First-principles data

compound, symmetry, measured, theory, result
Cu3Zn, Pm-3m, -, r2SCAN, mean linear thermal expansion coefficient at 300 K within the full quasi-harmonic approximation (r2SCAN) 17.8 ppm/°C; r²SCAN fraction of the positive part of CTE(300 K) compensated by modes with γ_i < 0 0.00 %; product of the modulus of elasticity E and the squared mean coefficient of linear thermal expansion at 300 K from r²SCAN 33.3 J/(m³ K²)
2H-S2W, P63/mmc, -, r²SCAN+rVV10, "mean linear thermal expansion coefficient at 300 K within the full quasi-harmonic approximation (r2SCAN) 6.4 ppm/°C; r²SCAN fraction of the positive part of CTE(300 K) compensated by modes with γ_i < 0 0.00 %; min. directional CLTE (r2SCAN, 300 K) 5.5 ppm/°C; r2SCAN linear thermal expansion coefficient (LTEC) along the direction of maximum expansion at 300 K 7.4 ppm/°C"
BHf2PtRh5, I4mm, -, r2SCAN, mean linear thermal expansion coefficient at 300 K within the full quasi-harmonic approximation (r2SCAN) 7.9 ppm/°C; r²SCAN fraction of the positive part of CTE(300 K) compensated by modes with γ_i < 0 0.00 %; mean linear CTE (300–1000 K) mismatch with 8 × 10⁻⁶/K (r2SCAN) 0.2 ppm/°C
B8MnTi3, P6/mmm, -, r2SCAN, mean linear thermal expansion coefficient at 300 K within the full quasi-harmonic approximation (r2SCAN) 5.9 ppm/°C; r²SCAN fraction of the positive part of CTE(300 K) compensated by modes with γ_i < 0 0.00 %
zircon-type AsO4Sc, -, -, r2SCAN, "mean linear thermal expansion coefficient at 300 K within the full quasi-harmonic approximation (r2SCAN) 5.0 ppm/°C; r²SCAN fraction of the positive part of CTE(300 K) compensated by modes with γ_i < 0 10 %; κ_lat/α_linear (r2SCAN, 300 K) 2.10 MW/m"
La2NiOs3, R-3m, -, r2SCAN, mean linear thermal expansion coefficient at 300 K within the full quasi-harmonic approximation (r2SCAN) 9.4 ppm/°C; r²SCAN fraction of the positive part of CTE(300 K) compensated by modes with γ_i < 0 1 %; mean linear CTE (300–1000 K) mismatch with 8 × 10⁻⁶/K (r2SCAN) 1.1 ppm/°C
Pt3W, P63/mmc, -, r2SCAN, mean linear thermal expansion coefficient at 300 K within the full quasi-harmonic approximation (r2SCAN) 8.2 ppm/°C; r²SCAN fraction of the positive part of CTE(300 K) compensated by modes with γ_i < 0 0.00 %; thermal stress σ_th per kelvin on Si (α from r2SCAN) 2.31 MPa/K
CCoY, P42/mmc, -, r2SCAN, mean linear thermal expansion coefficient at 300 K within the full quasi-harmonic approximation (r2SCAN) 5.8 ppm/°C; r²SCAN fraction of the positive part of CTE(300 K) compensated by modes with γ_i < 0 3 %
Al3FeN4, P63mc, -, r2SCAN, mean linear thermal expansion coefficient at 300 K within the full quasi-harmonic approximation (r2SCAN) 3.0 ppm/°C; r²SCAN fraction of the positive part of CTE(300 K) compensated by modes with γ_i < 0 4 %
BiNaSr, P-62m, -, r2SCAN, "mean linear thermal expansion coefficient at 300 K within the full quasi-harmonic approximation (r2SCAN) 21.8 ppm/°C; r²SCAN fraction of the positive part of CTE(300 K) compensated by modes with γ_i < 0 0.00 %; adiabatic temperature change with pressure dT_ad/dP (300 K, r2SCAN) 14.7 K/GPa"
L12 MnNi3, -, -, r2SCAN, mean linear thermal expansion coefficient at 300 K within the full quasi-harmonic approximation (r2SCAN) 12.0 ppm/°C; r²SCAN fraction of the positive part of CTE(300 K) compensated by modes with γ_i < 0 0.00 %; product of the modulus of elasticity E and the squared mean coefficient of linear thermal expansion at 300 K from r²SCAN 32.7 J/(m³ K²)
calcite-type BO3Sc, -, "linear thermal expansion coefficient = 1.24 10⁻⁶/K (calcite type, in the basal plane, 298 K)", r2SCAN, "mean linear thermal expansion coefficient at 300 K within the full quasi-harmonic approximation (r2SCAN) 5.2 ppm/°C; r²SCAN fraction of the positive part of CTE(300 K) compensated by modes with γ_i < 0 3 %; min. directional CLTE (r2SCAN, 300 K) 1.6 ppm/°C; r2SCAN linear thermal expansion coefficient (LTEC) along the direction of maximum expansion at 300 K 12.2 ppm/°C"
B2BeO4, R-3, -, r2SCAN, mean linear thermal expansion coefficient at 300 K within the full quasi-harmonic approximation (r2SCAN) 2.8 ppm/°C; r²SCAN fraction of the positive part of CTE(300 K) compensated by modes with γ_i < 0 0.00 %
spinel Cr2MgO4, -, "linear thermal expansion coefficient = 5.5 10⁻⁶/K (295 K, compiled room-temperature measurements)", r2SCAN, "mean linear thermal expansion coefficient at 300 K within the full quasi-harmonic approximation (r2SCAN) 4.7 ppm/°C; r²SCAN fraction of the positive part of CTE(300 K) compensated by modes with γ_i < 0 4 %; κ_lat/α_linear (r2SCAN, 300 K) 11.83 MW/m"
BCoO3, R-3c, -, r2SCAN, "mean linear thermal expansion coefficient at 300 K within the full quasi-harmonic approximation (r2SCAN) 5.1 ppm/°C; r²SCAN fraction of the positive part of CTE(300 K) compensated by modes with γ_i < 0 0.00 %; κ_lat/α_linear (r2SCAN, 300 K) 13.58 MW/m"
Co3FeLu2, P4332, -, r2SCAN, mean linear thermal expansion coefficient at 300 K within the full quasi-harmonic approximation (r2SCAN) 12.5 ppm/°C; r²SCAN fraction of the positive part of CTE(300 K) compensated by modes with γ_i < 0 0.00 %
LiRuSiV, F-43m, -, r2SCAN, mean linear thermal expansion coefficient at 300 K within the full quasi-harmonic approximation (r2SCAN) 8.0 ppm/°C; r²SCAN fraction of the positive part of CTE(300 K) compensated by modes with γ_i < 0 0.00 %
Cu3Li, Pm-3m, -, r2SCAN, mean linear thermal expansion coefficient at 300 K within the full quasi-harmonic approximation (r2SCAN) 20.4 ppm/°C; r²SCAN fraction of the positive part of CTE(300 K) compensated by modes with γ_i < 0 0.00 %; product of the modulus of elasticity E and the squared mean coefficient of linear thermal expansion at 300 K from r²SCAN 34.3 J/(m³ K²)
CrNO2Ti, Cc, -, r2SCAN, "mean linear thermal expansion coefficient at 300 K within the full quasi-harmonic approximation (r2SCAN) 5.4 ppm/°C; r²SCAN fraction of the positive part of CTE(300 K) compensated by modes with γ_i < 0 0.00 %; κ_lat/α_linear (r2SCAN, 300 K) 3.67 MW/m"
AsLaNiO6, P6322, -, r2SCAN, "mean linear thermal expansion coefficient at 300 K within the full quasi-harmonic approximation (r2SCAN) 4.3 ppm/°C; r²SCAN fraction of the positive part of CTE(300 K) compensated by modes with γ_i < 0 4 %; κ_lat/α_linear (r2SCAN, 300 K) 3.33 MW/m"
sodalite-type Mg4N12P6S, -, -, r2SCAN, mean linear thermal expansion coefficient at 300 K within the full quasi-harmonic approximation (r2SCAN) 2.7 ppm/°C; r²SCAN fraction of the positive part of CTE(300 K) compensated by modes with γ_i < 0 11 %; r2SCAN thermoelastic relaxation strength Δ at 300 K 1.53 parts per thousand
YBO3, R-3c, -, r2SCAN, "mean linear thermal expansion coefficient at 300 K within the full quasi-harmonic approximation (r2SCAN) 2.4 ppm/°C; r²SCAN fraction of the positive part of CTE(300 K) compensated by modes with γ_i < 0 44 %; κ_lat/α_linear (r2SCAN, 300 K) 2.69 MW/m"
Al2FeN3, I-4m2, -, r2SCAN, "mean linear thermal expansion coefficient at 300 K within the full quasi-harmonic approximation (r2SCAN) 3.1 ppm/°C; r²SCAN fraction of the positive part of CTE(300 K) compensated by modes with γ_i < 0 5 %; κ_lat/α_linear (r2SCAN, 300 K) 40.41 MW/m"
NiS, P213, NiS (R3m): linear thermal expansion coefficient = 14.5 10⁻⁶/K (295 K), r2SCAN, mean linear thermal expansion coefficient at 300 K within the full quasi-harmonic approximation (r2SCAN) 10.0 ppm/°C; r²SCAN fraction of the positive part of CTE(300 K) compensated by modes with γ_i < 0 2 %; estimated high-T (∂P/∂T)_V from r2SCAN 2.48 MPa/K
CaGa4As4, P-3m1, -, r2SCAN, mean linear thermal expansion coefficient at 300 K within the full quasi-harmonic approximation (r2SCAN) 9.5 ppm/°C; r²SCAN fraction of the positive part of CTE(300 K) compensated by modes with γ_i < 0 3 %
HfB2O5, P21/c, -, r2SCAN, mean linear thermal expansion coefficient at 300 K within the full quasi-harmonic approximation (r2SCAN) 4.5 ppm/°C; r²SCAN fraction of the positive part of CTE(300 K) compensated by modes with γ_i < 0 0.00 %
Al2MgO4, R-3, "Al2MgO4 (spinel, Fd-3m): linear thermal expansion coefficient = 7.45 10⁻⁶/K (single crystal, 298 to 1073 K)", r2SCAN, mean linear thermal expansion coefficient at 300 K within the full quasi-harmonic approximation (r2SCAN) 1.1 ppm/°C; r²SCAN fraction of the positive part of CTE(300 K) compensated by modes with γ_i < 0 62 %
CuAu-ordered In0.5Al0.5As, -, -, r²SCAN+rVV10, mean linear thermal expansion coefficient at 300 K within the full quasi-harmonic approximation (r2SCAN) 4.8 ppm/°C; fraction of the positive contribution to thermal expansion canceled by modes with negative Grüneisen parameters at 300 K (dispersion-corrected r2SCAN) 22 %; thermoelastic relaxation strength at 300 K (dispersion-corrected r2SCAN) 2.74 parts per thousand
ThOs2P2, Pnma, -, r2SCAN, mean linear thermal expansion coefficient at 300 K within the full quasi-harmonic approximation (r2SCAN) 6.9 ppm/°C; r²SCAN fraction of the positive part of CTE(300 K) compensated by modes with γ_i < 0 0.00 %
phenacite-type Ge3N4, -, -, r2SCAN, mean linear thermal expansion coefficient at 300 K within the full quasi-harmonic approximation (r2SCAN) 1.6 ppm/°C; r²SCAN fraction of the positive part of CTE(300 K) compensated by modes with γ_i < 0 24 %
CoMn3N4, C2/m, -, r2SCAN, mean linear thermal expansion coefficient at 300 K within the full quasi-harmonic approximation (r2SCAN) 10.6 ppm/°C; r²SCAN fraction of the positive part of CTE(300 K) compensated by modes with γ_i < 0 0.00 %
Nb3Ni2V, Fmm2, -, r2SCAN, mean linear thermal expansion coefficient at 300 K within the full quasi-harmonic approximation (r2SCAN) 8.1 ppm/°C; r²SCAN fraction of the positive part of CTE(300 K) compensated by modes with γ_i < 0 0.00 %; thermal stress σ_th per kelvin on Si (α from r2SCAN) 1.44 MPa/K